crystal, space group, system, theory, remark, result, expt.
baddeleyite-type TaNO, -, "(001) surface, 7.7 Å slab", MACE-MPA-0+D3(BJ) (machine-learned potential), -, specific surface energy 1.8 J m⁻², -
LiMnAs, P4/nmm, "(100) surface, 5.7 Å slab", GGA-PBEsol, not the ground state, net spin moment 0.9 Bohr magnetons per atom, -
Sr₂CaF₆, P3̄m1, "neutral H at an interstitial site, 36-atom supercell, elemental reference states", PET-OMat-S+D3(BJ) (machine-learned potential), -, defect formation energy 2.3 eV, -
In3P2As, P3m1, "(11-20) surface, 6.4 Å film", PBE+D3(BJ), -, electron affinity (EA) 4.3 eV, -
Mn₃Co₃Pt₂, P4mm, -, r2SCAN meta-GGA, not the ground state, density of states within about 0.4 eV of the Fermi energy 0.622 states/eV per atom; spin polarization P close to the Fermi level -48.50 %; max. atomic spin moment ms 3.881 μB, -
scandium aluminate, R3c, "(112̄0) surface, 5.1 Å slab", r2SCAN+D3(BJ), -, electron affinity (EA) 2.5 eV, -
ordered W₀.₅Mo₀.₅Si₂, C2/m, "(100) surface, 8.1 Å slab", RPBE, -, work function φ 4.3 eV, -
TiVSi₄, P2/c, "(001) surface, 5.8 Å slab", GGA-PBE, doubtful: it includes the strain energy of another functional's geometry, specific surface energy 2.0 J m⁻², -
SnGeSiN₄, Cc, -, r2SCAN meta-GGA, doubtful: it includes the strain energy of another functional's geometry, formation enthalpy -0.3 eV per atom, -
NaScN₂I₂, P4/mbm, -, GGA-PBEsol, -, a 8.078 Å; unit-cell parameter c 5.205 Å, -
Al7GaP2As6, Imm2, -, GFN1-xTB (tight binding), -, G_VRH 30.58 GPa; modulus of elasticity (Hill average) 79.61 GPa; highest zone-center phonon frequency of the computed cell 389.5 cm^-1; mixing enthalpy with respect to Amm2 Ga₄PAs₃ and Amm2 Al₄PAs₃ -14.64 meV atom⁻¹, -
PbGeCSi, R3m, -, GGA-PBEsol, -, a 3.821 Å; unit-cell parameter c 18.72 Å; ρ_calc 6.731 g/cm3; average nearest-neighbor distance 2.113 Å; shortest interatomic distance 1.870 Å, -
LaYC2I2, Cm, -, WC, -, density of states within about 0.2 eV of the Fermi energy 0.282 states/eV per atom, -
tin dioxide, P4₂/nmc, -, GGA-PBE, -, a 3.593 Å; unit-cell parameter c 5.532 Å; ρ_calc 7.009 g/cm3; average nearest-neighbor distance 2.045 Å; mean bond length at the Sn site for 4-fold coordination 2.045 Å, "SnO2 (tetragonal, P42/mnm): density 7 g/cm³"
ordered Al₀.₈₇₅In₀.₁₂₅Sb₀.₈₇₅As₀.₁₂₅, Cm, -, GGA-PBEsol, -, ρ_calc 4.395 g/cm3; average nearest-neighbor distance 2.615 Å; a 8.705 Å; cell length b 17.39 Å; unit-cell parameter c 7.524 Å; conventional-cell β 125.2 degrees, -
BaCaTiNbO₆, P4mm, -, GGA-PBE, -, formation enthalpy -3.0 eV per atom, -
CdZn₂Te₃, P3m1, "In substituting for Zn (site 1 of 2), 1/8 substitution", PET-OMat-S (machine-learned potential), -, substitution energy E_sub 0.7 eV, -
CoPt, -, "(001) film, film thickness ca. 9 Å, Miller–Bravais indices {10-10} in the underlying hexagonal lattice", GGA-PBEsol, -, net spin moment 1.2 Bohr magnetons per atom, -
SnPtS₄, Imma, "(110) surface, 5.1 Å slab", DFT-LDA, -, ionization potential 5.8 eV, -
PbGeSi₄, P3m1, "(112̄0) surface, 6.1 Å slab", r2SCAN meta-GGA, -, density of states within about 0.2 eV of the Fermi energy 0.244 states/eV per atom, -
ScInO₃, R3̄, -, GGA-PBEsol, -, elastic tensor component C13 117.5 GPa; elastic tensor component C33 234.7 GPa; elastic tensor component C44 72.45 GPa; Poisson's ratio from the Hill-averaged bulk and shear moduli 0.320; longitudinal acoustic velocity (polycrystalline average) 6.928 km s⁻¹; transverse sound velocity vt of the polycrystalline aggregate 3.562 km s⁻¹, -
alpha-MgCl2, R-3m, "sheet, 3 layers", DFT-LDA, -, ionization potential 8.3 eV, -
AgBP₂S₆, C2, -, GGA-PBEsol, doubtful: it includes the strain energy of another functional's geometry, formation enthalpy -0.1 eV per atom, -
tungsten sulfoselenide, P1̄, -, HSE06 hybrid DFT, -, computed widest gap in the density of states around EF 1.389 eV; computed HOMO-LUMO gap 1.389 eV, "WSeS (P3m1): optical gap 1.89 eV (film, 1 layer, 4 K, reflectance contrast and photoluminescence)"
Ta2Nb3WC6, C2/m, "(100) surface, 14.1 Å film", r2SCAN meta-GGA, -, work function φ 4.0 eV, -
Ti₂WVO₈, Cm, -, GGA-PBE, doubtful: it includes the strain energy of another functional's geometry, formation enthalpy -2.6 eV per atom, -
HfZrTi2O8, Imm2, -, GGA-PBEsol, doubtful: it includes the strain energy of another functional's geometry, formation enthalpy -3.3 eV per atom, -
Mg₅ZnO₆, P6̄m2, "neutral O vacancy (site 2 of 4), 36-atom supercell, elemental reference states", r2SCAN meta-GGA, -, defect formation energy 7.0 eV, -
ZrTa₂Nb₃N₆, Cm, "neutral N vacancy (next to 3 Nb and 3 Ta), 36-atom supercell, elemental reference states", AM05, doubtful: it includes the strain energy of another functional's geometry, defect formation energy 3.2 eV, -
ordered Ge₀.₇₅Si₀.₂₅, R3m, "Bi substituting for Ge (next to 4 Ge), 1/21 substitution", r2SCAN meta-GGA, doubtful: the cell may not be fully relaxed, a 3.985 Å; unit-cell parameter c 19.69 Å; relative change in volume per atom 2.411 %, -
α-cristobalite SiO2, P41212, "(001) surface, 8.8 Å film", HSE06@PBE, -, electron affinity (EA) 3.9 eV, SiO2 (phase not stated): electron affinity 0.9 eV
GeSi₅, Cm, "neutral O at an interstitial site, 36-atom host supercell", HSE06@PBE, -, computed widest gap in the density of states around EF 0.928 eV; computed HOMO-LUMO gap 0.928 eV, -